{"formula": "AuAsSn2O6", "sg": "Pmm2", "xc": "PBE", "theoretical energy band gap [eV]": 0.33}
{"formula": "corundum-type indium sesquioxide", "sg": "R-3c", "case": "-1% biaxial strain parallel to (10-10)", "xc": "PBE", "theoretical energy band gap [eV]": 0.99, "experiment": "unstrained In2O3 (corundum (α), R-3c): optical gap 3.7 eV"}
{"formula": "Ru2GeSi", "sg": "P21/m", "xc": "PBE", "theoretical energy band gap [eV]": 0.00, "experiment": "RuSi0.5Ge0.5 (alloy, P213): band gap 0.2 eV (electrical transport)"}
{"formula": "KAuS5", "sg": "Ibam", "case": "+3.6% shear strain between [010] and [001]", "xc": "HSE06@PBE", "theoretical energy band gap [eV]": 2.59}
{"formula": "Mo2S3Te", "sg": "P-6m2", "case": "+2% biaxial strain parallel to (0001)", "xc": "LDA", "theoretical energy band gap [eV]": 0.00}
{"formula": "CsPbI2Br", "sg": "P4/mmm", "xc": "GW (G₀W₀@PBE)", "theoretical energy band gap [eV]": 1.78}
{"formula": "HfNb2TiO8", "sg": "Cmm2", "case": "+4.5% biaxial strain parallel to (010)", "xc": "LAK", "theoretical energy band gap [eV]": 0.00}
{"formula": "cubic CaZrO3", "sg": "Pm-3m", "xc": "TASK", "theoretical energy band gap [eV]": 4.65}